Zn₃WN₄ (zinc tungsten nitride) in Pmn2₁, orthorhombic
functional: DD-RSH-CAM with spin-orbit coupling
calculated E_gap: 4.2 eV
experiment: band gap = 4.0 eV (powder, diffuse reflectance)

Sr₈YMn₁₅Sb₁₆ (strontium yttrium manganese antimonide) in Cm, monoclinic
functional: HSE06
calculated E_gap: 0.0 eV

Ba₃Al₂O₆ (barium aluminum oxide) in I4/mmm, tetragonal
functional: HSE06
calculated E_gap: 3.1 eV

Na₂Sc₂B₂TeO₁₀ in P2₁/c, monoclinic
functional: G0W0 with spin-orbit coupling
calculated E_gap: 6.3 eV

Sr₈Hf₇VN₁₆ (strontium hafnium vanadium nitride) in C2/m, monoclinic
functional: r2SCANh
calculated E_gap: 1.1 eV

CaCu₃Sn₄O₁₂ (calcium copper tin oxide) in Im3̄, cubic
functional: HSE06
calculated E_gap: 3.2 eV

La₂O₂Te in I4/mmm, tetragonal
functional: HSE06+D3
calculated E_gap: 2.9 eV

ordered CdSe₀.₈₇₅S₀.₁₂₅ in F4̄3m, cubic
functional: HSE06
calculated E_gap: 1.5 eV

K₄MgCl₆ (potassium magnesium chloride) in R3̄c, rhombohedral
functional: HSE06
calculated E_gap: 6.4 eV

Bi₁₆CrSn₁₅O₅₆ (bismuth chromium tin oxide) in P1̄, triclinic
functional: r2SCAN
calculated E_gap: 0.7 eV

Ga5As3Te3 in Cm
functional: HSE06
calculated E_gap: 0.8 eV

chalcopyrite AgInS₂ in I4̄2d, tetragonal
functional: HSE06
calculated E_gap: 1.5 eV
experiment: band gap = 1.87 eV (tetragonal chalcopyrite)

RbAlO₂ (rubidium aluminum oxide) in I4̄2d, tetragonal
functional: DD-r2SCANH with spin-orbit coupling
calculated E_gap: 7.8 eV

Cs₃Tl(TeO₃)₂ in P3̄, trigonal
functional: HSE06
calculated E_gap: 3.7 eV

TlCaBr3 in Pnma
functional: r2SCAN
calculated E_gap: 4.4 eV

MnGe₂₃O₄₈ in C2, monoclinic
functional: r2SCANh
calculated E_gap: 2.6 eV